Calculated properties

With r2SCAN, we obtain for Y2Ge2O7 (space group P43212) an average linear thermal expansion coefficient at 300 K of 4.1 10⁻⁶/K, a mean α_L (300–1000 K) of 5.3 10⁻⁶/K, a fully quasi-harmonic thermal expansion coefficient at 300 K of 4.1 10⁻⁶/K, an average Gruneisen parameter at 300 K of 0.75, a (∂P/∂T)_V at 300 K of 1.8 MPa/K and a volumetric expansion from zero-point vibrations relative to the static lattice of 0.57 % of volume.
Calculations on SrGeO3 (space group Pm-3m) with r2SCAN yield an average linear thermal expansion coefficient at 300 K of 11.7 10⁻⁶/K, a mean α_L (300–1000 K) of 13.5 10⁻⁶/K, a fully quasi-harmonic thermal expansion coefficient at 300 K of 12.6 10⁻⁶/K, an average Gruneisen parameter at 300 K of 2.17, a (∂P/∂T)_V at 300 K of 6.5 MPa/K and a volumetric expansion from zero-point vibrations relative to the static lattice of 0.97 % of volume.
With r2SCAN, we obtain for B2 Ba1 O6 Zn2 (space group P2_12_12_1, #19) an average linear thermal expansion coefficient at 300 K of 7.6 10⁻⁶/K, a mean α_L (300–1000 K) of 8.9 10⁻⁶/K, a fully quasi-harmonic thermal expansion coefficient at 300 K of 7.9 10⁻⁶/K, an average Gruneisen parameter at 300 K of 0.74, a (∂P/∂T)_V at 300 K of 1.6 MPa/K and a volumetric expansion from zero-point vibrations relative to the static lattice of 0.74 % of volume.
With r2SCAN+rVV10, we obtain for chalcopyrite GaSb0.5As0.5 an average linear thermal expansion coefficient at 300 K of 6.3 10⁻⁶/K, a mean α_L (300–1000 K) of 6.7 10⁻⁶/K, a fully quasi-harmonic thermal expansion coefficient at 300 K of 6.5 10⁻⁶/K, an average Gruneisen parameter at 300 K of 0.78, a (∂P/∂T)_V at 300 K of 1.2 MPa/K and a volumetric expansion from zero-point vibrations relative to the static lattice of 0.34 % of volume.
With r2SCAN+rVV10, we obtain for Zn4TeSe3 (space group P-43m) an average linear thermal expansion coefficient at 300 K of 7.8 10⁻⁶/K, a mean α_L (300–1000 K) of 8.2 10⁻⁶/K, a fully quasi-harmonic thermal expansion coefficient at 300 K of 8.1 10⁻⁶/K, an average Gruneisen parameter at 300 K of 0.88, a (∂P/∂T)_V at 300 K of 1.5 MPa/K and a volumetric expansion from zero-point vibrations relative to the static lattice of 0.39 % of volume.
With r2SCAN, we obtain for D022 TiAl3 an average linear thermal expansion coefficient at 300 K of 10.3 10⁻⁶/K, a mean α_L (300–1000 K) of 11.4 10⁻⁶/K, a fully quasi-harmonic thermal expansion coefficient at 300 K of 10.7 10⁻⁶/K, an electronic thermal expansion coefficient α_el of 0.1 10⁻⁶/K, an average Gruneisen parameter at 300 K of 1.50 and a (∂P/∂T)_V at 300 K of 3.5 MPa/K. As measured, TiAl3 (I4/mmm) has a linear thermal expansion coefficient of 10.65 10⁻⁶/K (293 to 1143 K).
With r2SCAN, we obtain for β-Ga2Se3 an average linear thermal expansion coefficient at 300 K of 10.0 10⁻⁶/K, a mean α_L (300–1000 K) of 10.5 10⁻⁶/K, a fully quasi-harmonic thermal expansion coefficient at 300 K of 10.4 10⁻⁶/K, an average Gruneisen parameter at 300 K of 0.66, a (∂P/∂T)_V at 300 K of 1.0 MPa/K and a volumetric expansion from zero-point vibrations relative to the static lattice of 0.36 % of volume. In the lab, it shows a linear thermal expansion coefficient of 8.9 10⁻⁶/K (monoclinic).
With r2SCAN, we obtain for ordered Ga0.125Al0.875N (space group Cm, #8) an average linear thermal expansion coefficient at 300 K of 3.1 10⁻⁶/K, a mean α_L (300–1000 K) of 4.9 10⁻⁶/K, a fully quasi-harmonic thermal expansion coefficient at 300 K of 3.2 10⁻⁶/K, an average Gruneisen parameter at 300 K of 0.79, a (∂P/∂T)_V at 300 K of 1.9 MPa/K and a volumetric expansion from zero-point vibrations relative to the static lattice of 0.79 % of volume.
Calculations on 2H β-GaSe with r2SCAN+rVV10 yield an average linear thermal expansion coefficient at 300 K of 9.7 10⁻⁶/K, a mean α_L (300–1000 K) of 10.1 10⁻⁶/K, a fully quasi-harmonic thermal expansion coefficient at 300 K of 10.4 10⁻⁶/K, an average Gruneisen parameter at 300 K of 0.48, a (∂P/∂T)_V at 300 K of 0.75 MPa/K and a volumetric expansion from zero-point vibrations relative to the static lattice of 0.35 % of volume. Experiment gives GaSe (phase not stated) a linear thermal expansion coefficient of 10.8 10⁻⁶/K (single crystal, 300 K).
Calculations on Ba2 Cr1 Nb1 O6 (space group P6_3/mmc, #194) with r2SCAN+U yield an average linear thermal expansion coefficient at 300 K of 9.4 10⁻⁶/K, a mean α_L (300–1000 K) of 10.5 10⁻⁶/K, a fully quasi-harmonic thermal expansion coefficient at 300 K of 9.8 10⁻⁶/K, an average Gruneisen parameter at 300 K of 1.66, a (∂P/∂T)_V at 300 K of 4.1 MPa/K and a volumetric expansion from zero-point vibrations relative to the static lattice of 0.65 % of volume.
With r2SCAN, we obtain for Be2Si2As3P (space group C2) an average linear thermal expansion coefficient at 300 K of 5.1 10⁻⁶/K, a mean α_L (300–1000 K) of 6.6 10⁻⁶/K, a fully quasi-harmonic thermal expansion coefficient at 300 K of 5.2 10⁻⁶/K, an average Gruneisen parameter at 300 K of 0.73, a (∂P/∂T)_V at 300 K of 1.3 MPa/K and a volumetric expansion from zero-point vibrations relative to the static lattice of 0.68 % of volume.
With r2SCAN, we obtain for TaW7 (space group P4/mmm) an average linear thermal expansion coefficient at 300 K of 4.2 10⁻⁶/K, a mean α_L (300–1000 K) of 4.4 10⁻⁶/K, a fully quasi-harmonic thermal expansion coefficient at 300 K of 4.3 10⁻⁶/K, an average Gruneisen parameter at 300 K of 1.57, a (∂P/∂T)_V at 300 K of 3.9 MPa/K and a volumetric expansion from zero-point vibrations relative to the static lattice of 0.17 % of volume.
Calculations on Al1 Ga1 O4 Zn1 (space group Imma, #74) with r2SCAN yield an average linear thermal expansion coefficient at 300 K of 6.3 10⁻⁶/K, a mean α_L (300–1000 K) of 8.0 10⁻⁶/K, a fully quasi-harmonic thermal expansion coefficient at 300 K of 6.4 10⁻⁶/K, an average Gruneisen parameter at 300 K of 1.24, a (∂P/∂T)_V at 300 K of 3.7 MPa/K and a volumetric expansion from zero-point vibrations relative to the static lattice of 0.83 % of volume.
With r2SCAN+rVV10, we obtain for wurtzite InSb (space group P6_3mc, #186) an average linear thermal expansion coefficient at 300 K of 5.0 10⁻⁶/K, a mean α_L (300–1000 K) of 5.3 10⁻⁶/K, a fully quasi-harmonic thermal expansion coefficient at 300 K of 5.2 10⁻⁶/K, an average Gruneisen parameter at 300 K of 0.59, a (∂P/∂T)_V at 300 K of 0.68 MPa/K and a volumetric expansion from zero-point vibrations relative to the static lattice of 0.25 % of volume. Experiment gives InSb (F-43m) a linear thermal expansion coefficient of 5.04 10⁻⁶/K (300 K, handbook value) and a Grüneisen parameter of 0.56 (high-temperature value, thermal expansion).
With r2SCAN+U, we obtain for Mg2 Mn1 O8 P2 (space group P2_1/c, #14) an average linear thermal expansion coefficient at 300 K of 6.9 10⁻⁶/K, a mean α_L (300–1000 K) of 8.5 10⁻⁶/K, a fully quasi-harmonic thermal expansion coefficient at 300 K of 7.1 10⁻⁶/K, an average Gruneisen parameter at 300 K of 0.66, a (∂P/∂T)_V at 300 K of 1.4 MPa/K and a volumetric expansion from zero-point vibrations relative to the static lattice of 0.85 % of volume.
Calculations on C1 Si3 (space group P-4m2, #115) with r2SCAN yield an average linear thermal expansion coefficient at 300 K of 3.0 10⁻⁶/K, a mean α_L (300–1000 K) of 4.4 10⁻⁶/K, a fully quasi-harmonic thermal expansion coefficient at 300 K of 3.0 10⁻⁶/K, an electronic thermal expansion coefficient α_el of -0.1 10⁻⁶/K, an average Gruneisen parameter at 300 K of 0.58 and a (∂P/∂T)_V at 300 K of 1.2 MPa/K.
Calculations on zinc blende CdS (space group F-43m, #216) with r2SCAN yield an average linear thermal expansion coefficient at 300 K of 4.0 10⁻⁶/K, a mean α_L (300–1000 K) of 4.7 10⁻⁶/K, a fully quasi-harmonic thermal expansion coefficient at 300 K of 4.2 10⁻⁶/K, an average Gruneisen parameter at 300 K of 0.48, a (∂P/∂T)_V at 300 K of 0.72 MPa/K and a volumetric expansion from zero-point vibrations relative to the static lattice of 0.42 % of volume. In experiments on CdS (hexagonal, P63mc), the linear thermal expansion coefficient is 4 10⁻⁶/K (300 K). In experiments on CdS (wurtzite, P63mc), the Grüneisen parameter is -0.8 (low-temperature limit, from thermal expansion).
Calculations on chalcopyrite CuGaS2 with r2SCAN yield an average linear thermal expansion coefficient at 300 K of 9.4 10⁻⁶/K, a mean α_L (300–1000 K) of 10.3 10⁻⁶/K, a fully quasi-harmonic thermal expansion coefficient at 300 K of 9.8 10⁻⁶/K, an average Gruneisen parameter at 300 K of 1.18, a (∂P/∂T)_V at 300 K of 2.4 MPa/K and a volumetric expansion from zero-point vibrations relative to the static lattice of 0.59 % of volume. When it is measured, the linear thermal expansion coefficient is 7.7 10⁻⁶/K.
With r2SCAN+rVV10, we obtain for Mo1 S1 Se1 (space group P-3m1, #164) an average linear thermal expansion coefficient at 300 K of 7.0 10⁻⁶/K, a mean α_L (300–1000 K) of 7.5 10⁻⁶/K, a fully quasi-harmonic thermal expansion coefficient at 300 K of 7.3 10⁻⁶/K, an average Gruneisen parameter at 300 K of 0.38, a (∂P/∂T)_V at 300 K of 0.70 MPa/K and a volumetric expansion from zero-point vibrations relative to the static lattice of 0.33 % of volume.
Calculations on rock salt VN with r2SCAN yield an average linear thermal expansion coefficient at 300 K of 4.8 10⁻⁶/K, a mean α_L (300–1000 K) of 6.3 10⁻⁶/K, a fully quasi-harmonic thermal expansion coefficient at 300 K of 5.0 10⁻⁶/K, an electronic thermal expansion coefficient α_el of 0.1 10⁻⁶/K, an average Gruneisen parameter at 300 K of 1.02 and a (∂P/∂T)_V at 300 K of 3.7 MPa/K. In experiments on VN (Fm-3m), the linear thermal expansion coefficient is 8.1 10⁻⁶/K (293 to 1373 K, porosity 4.5%).
With r2SCAN, we obtain for quartz-type GeO2 an average linear thermal expansion coefficient at 300 K of 8.4 10⁻⁶/K, a mean α_L (300–1000 K) of 9.9 10⁻⁶/K, a fully quasi-harmonic thermal expansion coefficient at 300 K of 8.5 10⁻⁶/K, an average Gruneisen parameter at 300 K of 0.47, a (∂P/∂T)_V at 300 K of 0.99 MPa/K and a volumetric expansion from zero-point vibrations relative to the static lattice of 0.77 % of volume. Experiment gives GeO2 (amorphous) a linear thermal expansion coefficient of 6 10⁻⁶/K (glass) and a Grüneisen parameter of 0.2 (293 K).
Calculations on nevskite (BiSe) (space group P-3m1, #164) with r2SCAN+rVV10 yield an average linear thermal expansion coefficient at 300 K of 15.3 10⁻⁶/K, a fully quasi-harmonic thermal expansion coefficient at 300 K of 18.6 10⁻⁶/K, an average Gruneisen parameter at 300 K of 1.06, a (∂P/∂T)_V at 300 K of 1.4 MPa/K, a volumetric expansion from zero-point vibrations relative to the static lattice of 0.26 % of volume and an equilibrium volume at 300 K of 30.48 Å3/atom. Experiment gives BiSe (Fm-3m) a volume of 26.87 Å³/atom (diffraction).
With r2SCAN, we obtain for Fe1 P1 Zr1 (space group Pnma, #62) an average linear thermal expansion coefficient at 300 K of 8.5 10⁻⁶/K, a mean α_L (300–1000 K) of 9.1 10⁻⁶/K, a fully quasi-harmonic thermal expansion coefficient at 300 K of 8.8 10⁻⁶/K, an average Gruneisen parameter at 300 K of 1.51, a (∂P/∂T)_V at 300 K of 3.9 MPa/K and a volumetric expansion from zero-point vibrations relative to the static lattice of 0.48 % of volume.
With r2SCAN, we obtain for Nb3Al2N (space group P4132) an average linear thermal expansion coefficient at 300 K of 6.7 10⁻⁶/K, a mean α_L (300–1000 K) of 7.6 10⁻⁶/K, a fully quasi-harmonic thermal expansion coefficient at 300 K of 6.9 10⁻⁶/K, an electronic thermal expansion coefficient α_el of 0.1 10⁻⁶/K, an average Gruneisen parameter at 300 K of 1.67 and a (∂P/∂T)_V at 300 K of 4.1 MPa/K.
With r2SCAN, we obtain for antiperovskite Ca3SnO (space group Pm-3m) an average linear thermal expansion coefficient at 300 K of 14.8 10⁻⁶/K, a mean α_L (300–1000 K) of 15.6 10⁻⁶/K, a fully quasi-harmonic thermal expansion coefficient at 300 K of 15.8 10⁻⁶/K, an average Gruneisen parameter at 300 K of 1.54, a (∂P/∂T)_V at 300 K of 2.6 MPa/K and a volumetric expansion from zero-point vibrations relative to the static lattice of 0.67 % of volume.
Calculations on ordered Ga0.5Al0.5Sb (space group I-42d, #122) with r2SCAN+rVV10 yield an average linear thermal expansion coefficient at 300 K of 5.5 10⁻⁶/K, a mean α_L (300–1000 K) of 6.0 10⁻⁶/K, a fully quasi-harmonic thermal expansion coefficient at 300 K of 5.6 10⁻⁶/K, an average Gruneisen parameter at 300 K of 0.69, a (∂P/∂T)_V at 300 K of 0.92 MPa/K and a volumetric expansion from zero-point vibrations relative to the static lattice of 0.35 % of volume.
Calculations on P2Te2O9 (space group Cc) with r2SCAN yield an average linear thermal expansion coefficient at 300 K of 9.7 10⁻⁶/K, a mean α_L (300–1000 K) of 11.3 10⁻⁶/K, a fully quasi-harmonic thermal expansion coefficient at 300 K of 10.1 10⁻⁶/K, an average Gruneisen parameter at 300 K of 0.76, a (∂P/∂T)_V at 300 K of 1.6 MPa/K and a volumetric expansion from zero-point vibrations relative to the static lattice of 0.87 % of volume.
Calculations on Hg3BeTe4 (space group P-43m) with r2SCAN+rVV10 yield an average linear thermal expansion coefficient at 300 K of 7.1 10⁻⁶/K, a mean α_L (300–1000 K) of 7.6 10⁻⁶/K, a fully quasi-harmonic thermal expansion coefficient at 300 K of 7.4 10⁻⁶/K, an average Gruneisen parameter at 300 K of 0.78, a (∂P/∂T)_V at 300 K of 0.99 MPa/K and a volumetric expansion from zero-point vibrations relative to the static lattice of 0.40 % of volume.
With r2SCAN, we obtain for antifluorite Mg2Sn an average linear thermal expansion coefficient at 300 K of 15.6 10⁻⁶/K, a mean α_L (300–1000 K) of 16.4 10⁻⁶/K, a fully quasi-harmonic thermal expansion coefficient at 300 K of 16.8 10⁻⁶/K, an electronic thermal expansion coefficient α_el of 0.1 10⁻⁶/K, an average Gruneisen parameter at 300 K of 1.39 and a (∂P/∂T)_V at 300 K of 2.1 MPa/K. Measurements on it find a linear thermal expansion coefficient of 15 10⁻⁶/K (293 K) and a Grüneisen parameter of 1.27 (high-temperature value, thermal expansion).
With r2SCAN+rVV10, we obtain for black P an average linear thermal expansion coefficient at 300 K of 7.3 10⁻⁶/K, a mean α_L (300–1000 K) of 7.7 10⁻⁶/K, a fully quasi-harmonic thermal expansion coefficient at 300 K of 7.6 10⁻⁶/K, an electronic thermal expansion coefficient α_el of -0.1 10⁻⁶/K, an average Gruneisen parameter at 300 K of 0.31 and a (∂P/∂T)_V at 300 K of 0.54 MPa/K. Experiment gives it a linear thermal expansion coefficient of 8.47 10⁻⁶/K (A17 orthorhombic, 298 to 750 K, synchrotron powder XRD). Experiment gives P (white, I-43m) a Grüneisen parameter of 1.28 (293 K, from expansion).
With r2SCAN, we obtain for Co1 Ni4 (space group R-3m, #166) an average linear thermal expansion coefficient at 300 K of 11.4 10⁻⁶/K, a mean α_L (300–1000 K) of 12.2 10⁻⁶/K, a fully quasi-harmonic thermal expansion coefficient at 300 K of 12.1 10⁻⁶/K, an electronic thermal expansion coefficient α_el of 0.1 10⁻⁶/K, an average Gruneisen parameter at 300 K of 1.96 and a (∂P/∂T)_V at 300 K of 7.3 MPa/K.
Calculations on Mn1 O3 Sc1 (space group P6_3cm, #185) with r2SCAN+U yield an average linear thermal expansion coefficient at 300 K of 7.3 10⁻⁶/K, a mean α_L (300–1000 K) of 8.9 10⁻⁶/K, a fully quasi-harmonic thermal expansion coefficient at 300 K of 7.5 10⁻⁶/K, an average Gruneisen parameter at 300 K of 1.39, a (∂P/∂T)_V at 300 K of 4.0 MPa/K and a volumetric expansion from zero-point vibrations relative to the static lattice of 0.80 % of volume.